compound & space group & system & functional & remark & result & observed \\
\hline
C2 Si1 Sn1 & #115 & - & MACE-MPA-0 (machine-learned potential) & - & volume per atom 13.3 Å³/atom & - \\
KNaTe & Pnma & (001) surface, 9.4 Å film & HSE06@PBE & - & conduction band minimum below the vacuum level 1.52 eV & - \\
NiSi (nickel monosilicide) & #59 & (001) surface plane, 14.0 Å film & PET-OMat-S (machine-learned potential) & - & surface energy per unit area 1.90 J/m² & - \\
spinel cadmium gallate & #227 & - & DFT-PBE & - & bulk modulus K 155 GPa & - \\
In1 O3 Sc1(11-20) slab & #161 & 8.1 Å film & DFT-PBEsol & - & calculated E$_{g}$ 2.11 eV & - \\
3R-molybdenum disulphide & #160 & 2D form, 1 layer & PBE+D3(BJ) & - & valence band maximum below the vacuum level 5.89 eV & MoS2 (2H monolayer, P63/mmc): ionisation energy 6.02 eV (monolayer, UPS) \\
orthorhombic MgGeN2 & Pna21 & neutral Mg vacancy, 32-atom cell & DFT (LDA) & - & mean outward NN displacement Δr around the defect 0.169 angstrom; maximum atomic displacement in the host lattice 0.249 angstrom & - \\
TaW3Se8 & Pmm2 & neutral W vacancy (site 3 of 3), 24-atom cell & PBE+D3(BJ) & - & density of states N(E) averaged over approximately E$_{F}$ ± 0.4 eV 0.278 states/eV per atom & - \\
As1 Nb2 P3 Ta2 & #8 & - & DFT-r2SCAN & - & average distance d$_{avg}$ from Nb to the 6 nearest atoms 2.558 angstrom; average distance d$_{avg}$ from Ta to the 6 nearest atoms 2.559 angstrom & - \\
Cu3 In1 O2(0001) slab & #166 & 13.0 Å film & DFT-PBEsol & - & conduction band minimum below the vacuum level 4.07 eV & - \\
C11b niobium disilicide & #139 & Mo substituting for Nb, 1 in 9 & DFT-PBEsol & - & unit-cell parameter a 3.248 angstrom; unit-cell parameter c 8.150 angstrom; average bond length at the dopant site (10 nearest neighbors) 2.655 angstrom; relative change in mean atomic volume -0.930 % & - \\
Al1 Ga1 In1 P3(11-20) slab & #156 & 5.9 Å film & DFT-PBE & - & conduction band minimum below the vacuum level 4.83 eV & - \\
Mo1 Se4 W1 & #187 & - & GFN1-xTB (tight binding) & doubtful: it relaxed to a cell whose proportions differ from the given one's by over 8% & calculated largest energy gap near the Fermi level 1.103 eV; calculated E$_{LUMO}$ − E$_{HOMO}$ 1.103 eV & Mo0.5W0.5Se2 (monolayer, P63/mmc): optical gap 1.57 eV (monolayer, 300 K, photoluminescence) \\
Cu2TlTe2 & I4/mmm & Li substituting for Cu, 1 in 10 & DFT-PBE & - & unit-cell parameter a 4.052 angstrom; unit-cell parameter c 15.62 angstrom; average bond length at the dopant site (8 nearest neighbors) 2.804 angstrom; relative change in mean atomic volume 0.911 % & - \\
Ge2 H1 Si2 & - & 2D form, with Br for the outermost H & DFT-r2SCAN & - & valence band maximum below the vacuum level 5.63 eV & - \\
Ni$_{3}$S$_{2}$ (trinickel disulfide) & - & film with its surfaces parallel to the (10-11) planes, about 12 Å thick, with Al for the outermost Ni & r²SCAN+rVV10 & - & E$_{vac}$ − E$_{F}$ 5.32 eV & - \\
matlockite-type BaFCl & - & - & DFT-PBEsol & - & ΔE$_{f}$ -3.31 eV/atom & - \\
Al3 Ga1 N3 P1 & #156 & - & PET-OMAD-S (machine-learned potential) & without LO-TO splitting & highest optical phonon frequency at Γ 742 cm⁻¹ & - \\
Hf2Te2HF3 & Fmmm & - & PET-MAD-S 1.6 (machine-learned potential) & - & bulk modulus K 67 GPa & - \\
As4 Au1 Pt3 Sr4 & #194 & - & MACE-MPA-0 (machine-learned potential) & - & elastic tensor component C$_{44}$ 28.29 GPa; ω$_{max}$(Γ) of the simulation cell 195.7 cm⁻¹; enthalpy of mixing ΔH$_{mix}$ from the P63/mmc end members SrPtAs and SrAuAs -0.762 meV per atom & - \\
Pt1 S1 Se1 & - & Bi substituting for Se in a sheet, 1 in 12 & SevenNet-l3i5 (machine-learned potential) & - & substitution energy 0.17 eV & - \\
Ta$_{2}$O$_{5}$ (tantala) & #59 & - & DFT-PBE & - & calculated E$_{g}$^dir 2.917 eV & Ta2O5 (Amm2): band gap 4.0 eV (powder, diffuse reflectance) \\
Ga2 Se1 Te1 & #186 & 2D form, 2 layers & SCAN & doubtful & conduction band minimum below the vacuum level 4.43 eV & - \\
NiAs-type TiAs & P63/mmc & Co substituting for Ti, under -0.8% of biaxial strain in the (0001) plane, 1 in 18 & DFT-PBEsol & - & density of states N(E) averaged over approximately E$_{F}$ ± 0.4 eV 0.765 states/eV per atom; near-E$_{F}$ spin polarization -0.85 %; net spin magnetic moment per cell 1.742 μ_B; highest spin moment of any atom 0.861 μ_B & - \\